DFT results

CuNbO3 (C2/m, #12); r2SCAN; atomic volume: 13.8 Å3/atom [lab value: volume 13.54 Å³/atom (diffraction)]
LiCrS2 (P-3m1, #164); PBEsol; atomic volume: 14.9 Å3/atom [lab value: volume 15.57 Å³/atom (diffraction)]